At the r²SCAN+rVV10 level, NdC4SeBr (Pm) shows a crystallographic density D$_x$ of 4.27 g cm⁻³ and an E$_{hull}$ (compound itself excluded from the hull) of 76 meV atom⁻¹.
According to r2SCAN, NaRa2OsO6 (Fm-3m) has a crystallographic density D$_x$ of 8.50 g cm⁻³, an E$_{hull}$ (compound itself excluded from the hull) of -124 meV atom⁻¹, a cohesion energy of 5.08 eV atom⁻¹ and a density of states at the Fermi energy of 0.32 per eV per atom.
At the r²SCAN+rVV10 level, RhTe$_6$I$_3$ (R$\bar{3}$c) shows a cell volume per atom of 34.4 Å³ per atom.
According to HSE06+D3, NaSbS$_2$ (Pna2$_1$) has a calculated minimum direct band gap of 1.71 eV, a crystallographic density D$_x$ of 3.81 g cm⁻³ and an E$_{hull}$ (compound itself excluded from the hull) of 56 meV atom⁻¹. When NaSbS2 (alloy, Fm-3m) is measured, the smallest direct gap is 2.0 eV (film, optical absorption). When NaSbS2 (β, NaCl type, high-temperature modification, Fm-3m) is measured, the density is 3.54 g/cm³ (directly measured, not X-ray density).
According to r²SCAN+rVV10, B$_7$Se$_2$ (C2/m) has a net spin moment of 0.00 Bohr magnetons per atom.
At the r²SCAN+rVV10 level, BaPb$_3$ (R$\bar{3}$m) shows a calculated energy band gap of 0.00 eV. Experimentally, it has a band gap of 0 eV (a metal, no gap).
At the r2SCAN level, pyrite-type PdAs$_2$ shows an upper d-band edge (occupied states) of -2.68 eV.
At the r²SCAN+rVV10 level, Sr$_2$ScOsO$_6$ double perovskite shows a max. atomic moment of 1.31 μB, a net magnetization of 0.00 T and a ferromagnetic stabilization energy relative to the lowest competing magnetic order of -83 meV per magnetic atom. Experimentally, Sr2ScOsO6 (P21/c) has an ordered moment of 1.6 μB (powder, for Os, neutron diffraction).